formula; space group; system; functional; remark; result; experiment
CdSe (cadmium selenide); #216; on the lattice of CdS; DFT-PBEsol; -; "average nearest-neighbor distance ⟨d_NN⟩ 2.526 Å; average nearest-neighbor distance at the 4-coordinate Se site 2.526 Å"; -
ordered Hf0.5Zr0.5O2; #59; +0.8% uniaxial strain along [001]; PET-OMat-S (machine-learned potential); -; V/N 11.5 Å3/atom; -
Cu2ScGaO4; #164; -; DFT (r2SCAN); -; formation energy per atom -2.02 eV/atom; -
In3GaSe2S2; P3m1; at 3 GPa; HSE06@PBE; -; calculated energy gap 1.37 eV; -
ordered W0.5Mo0.5S2; -; ultrathin sheet, +1.5% biaxial strain in its plane; GLLB-SC; -; hole effective mass (harmonic mean over directions) 2.168 mₑ; -
Ca2BiTaO6; #123; -; LAK; doubtful: it includes the strain energy of another functional's geometry; formation energy per atom -2.37 eV/atom; -
D019 Ti3Ga; -; +1.5% uniaxial strain along [11-20], other dimensions held; PET-MAD-S 1.6+D3(BJ) (machine-learned potential); -; "E(ε) − E(0) 2.044 meV/atom; stress along the uniaxial loading direction (positive for tension) 2.745 GPa"; -
Sn7Ge3Si2; #156; -1.6% uniaxial strain along [1-100]; DFT-PBE; -; calculated energy gap 0.00 eV; -
anhydrite (calcium sulfate); -; -0.8% uniaxial strain along [100]; DFT (LDA); -; V/N 12.1 Å3/atom; unstrained CaSO4 (Cmcm): volume 12.63 Å³/atom (diffraction)
TaOCl3; P42/mnm; at 1.5 GPa; r2SCAN+D3(BJ); -; hole effective mass (harmonic mean over directions) 1.488 mₑ; -
Ta3B2Si; P-3m1; +2.4% uniaxial strain along [0001]; DFT (LDA); -; average Poisson strain -0.823 %; -
ordered Ta0.25Nb0.75As0.5P0.5; #25; -2.4% biaxial strain in the (001) plane; PET-MAD-S 1.6 (machine-learned potential); -; V/N 16.3 Å3/atom; -
NiZnAl2; P21/m; -2% biaxial strain in the (010) plane; DFT-PBE; -; "lattice parameter along the a axis 6.121 Å; lattice parameter b 3.003 Å; lattice constant c 6.177 Å; density 5.221 g/cm^3; average nearest-neighbor distance ⟨d_NN⟩ 2.443 Å; shortest Ni–X distance (X in the first shell) 2.386 Å"; -
ordered Ga0.625Al0.375As; #156; P3m1 order with 38% unlike pairs; DFT-PBE; -; "density 4.513 g/cm^3; average nearest-neighbor distance ⟨d_NN⟩ 2.483 Å; lattice parameter along the a axis 4.050 Å; lattice constant c 26.65 Å"; -
ZrGeO4 (zirconium germanate); #119; -; HSE06@PBE; -; calculated minimum direct energy gap 5.100 eV; -
In4ScAlN6; #156; -; DFT-PBEsol; -; lowest ω_opt(Γ) (< 0 if imaginary) 48.22 1/cm; -
WTiO4; #65; +3% uniaxial strain along [100]; PET-OMAD-S (machine-learned potential); -; "E(ε) − E(0) 14.51 meV/atom; stress along the uniaxial loading direction (positive for tension) 14.27 GPa"; -
InSbSe2Te; #160; -; PET-MAD-S 1.6+D3(BJ) (machine-learned potential); -; lowest ω_opt(Γ) (< 0 if imaginary) 44.04 1/cm; -
SrCu2O3; #65; -; r2SCAN+D3(BJ); -; electronic density of states near the Fermi level (within about 0.2 eV) 0.302 states/eV per atom; -
La2PbS4; I-42d; -0.8% biaxial strain in the (110) plane; DFT-PBEsol; -; perpendicular strain ε_⊥ along the (110) normal 0.830 %; -
TaSi7C8; #156; -; DFT-PBE; -; V/N 11.0 Å3/atom; -
InGaZnO4; R3m; -1% biaxial strain in the (0001) plane; DFT-PBE; -; electron band mass 0.18 mₑ; unstrained InGaZnO4 (R-3m): electron mass 0.2 m_e (Seebeck coefficient against carrier density)
SnTiSi2O8; Cmmm; -; DFT (r2SCAN); -; bulk modulus 264 GPa; -
ScYAl2O6; #123; -; DFT-PBEsol; -; bulk modulus 216 GPa; -